| compound | symmetry | system | observed | theory | remark | result |
|---|---|---|---|---|---|---|
| HfO2 | Pca21 | - | HfO2 (monoclinic, P21/c): smallest direct gap = 5.61 eV (powder, 300 K, diffuse reflectance) | HSE06 | - | calculated smallest valence-to-conduction band gap at the same k-point 6.254 eV |
| CrTiCoSi | F-43m | on the lattice of CrMnCoSi | - | SevenNet-0 (machine-learned potential) | without LO-TO splitting | highest Γ-point phonon frequency 335 cm^-1 |
| Mg6ZnGa | I4/mmm, no. 139 | - | - | SevenNet-0 (machine-learned potential) | - | bulk modulus K 41 GPa |
| Ti3Au | I4/mmm | - | Ti3Au (Pm-3m): volume = 17.83 Å³/atom (diffraction) | PET-MAD-S 1.6 (machine-learned potential) | - | atomic volume 16.8 Å³ per atom |
| CaSnO3 | C2/m, no. 12 | - | CaSnO3 (perovskite type, Pnma): density = 5.572 g/cm³ (X-ray cell volume) | r²SCAN | - | lattice parameter a 12.86 Å; b 3.272 Å; c 6.947 Å; volumetric mass density 4.994 g cm⁻³; mean nearest-neighbour (NN) spacing 2.048 Å; ∠(a, c) of the conventional cell 109.8 ° |
| MgAgGaS3 | Cm, no. 8 | - | - | r2SCAN0 | - | atomic volume 21.8 Å³ per atom |
| NaScAs2O7 | C2, no. 5 | - | - | r2SCAN+D3(BJ) | - | average electronic part of the relative permittivity 3.131; zero-frequency electronic refractive index (directional average) 1.769 |
| SrPdIn | P-6m2, no. 187 | - | - | PBEsol | without LO-TO splitting | highest Γ-point phonon frequency 173 cm^-1 |
| ZrTi2Se6 | P-3m1, no. 164 | - | - | rVV10 | - | atomic volume 23.6 Å³ per atom |
| VTiSi | P4/nmm, no. 129 | - | - | r²SCAN | - | electrical resistivity at 300 K 30.2 μΩ cm |
| NiIn | P63/mmc, no. 194 | - | - | LDA | - | near-Fermi-level density of states (DOS, window half-width ≈ 0.4 eV) 0.580 states/eV per atom |
| CsInBr3 | Fm-3m, no. 225 | - | - | r²SCAN | - | atomic volume 38.2 Å³ per atom |
| NaAlSe2 | I-42d, no. 122 | - | - | evGW@r2SCAN | - | calculated band-gap energy 4.86 eV |
| InGeTe2 | R-3m, no. 166 | +1% uniaxial strain along [1-100] | - | LDA | - | minimum optical phonon frequency ω_min at the Γ point (imaginary modes negative) 54.43 cm^-1 |
| WAlO4 | C2/m | -0.5% biaxial strain in the (010) plane | - | HSE06 | - | calculated band-gap energy 2.34 eV |
| Nb5Ag | P4/mmm, no. 123 | on the lattice of Nb5Cu | - | HSE06 | - | calculated band-gap energy 0.00 eV |
| BaCuSn3 | I4mm, no. 107 | +1% biaxial strain in the (100) plane, other dimensions held | - | PBEsol | - | calculated band-gap energy 0.00 eV |
| ordered In0.5Ga0.5Bi | P-4m2, no. 115 | - | - | r²SCAN | - | atomic volume 35.3 Å³ per atom |
| Hf2Ti3Ir | R-3m, no. 166 | - | - | r2SCAN+rVV10 | - | near-Fermi-level density of states (DOS, window half-width ≈ 0.4 eV) 1.221 states/eV per atom |
| Na2AgAuS2 | P-6m2, no. 187 | - | - | r²SCAN | - | volumetric mass density 5.583 g cm⁻³; mean nearest-neighbour (NN) spacing 2.690 Å; lattice parameter a 4.272 Å; c 7.808 Å; average distance from the S site to its 3 nearest neighbors 2.466 Å |
| NaYO2 | P63/mmc, no. 194 | - | - | AM05 | - | calculated smallest valence-to-conduction band gap at the same k-point 4.168 eV |
| MgHfPd2 | P4/mmm | - | - | PBEsol | - | calculated band-gap energy 0.00 eV |
| beta-PbO2 | - | - | optical gap = 1.7 eV (β) | HSE06 | - | calculated band-gap energy 0.32 eV |
| Cs3WO3F3 | R3, no. 146 | - | - | PBEsol | - | volumetric mass density 5.389 g cm⁻³; mean nearest-neighbour (NN) spacing 2.230 Å; lattice parameter a 6.697 Å; c 16.36 Å; average distance d_avg from Cs to the 6 nearest atoms 3.018 Å |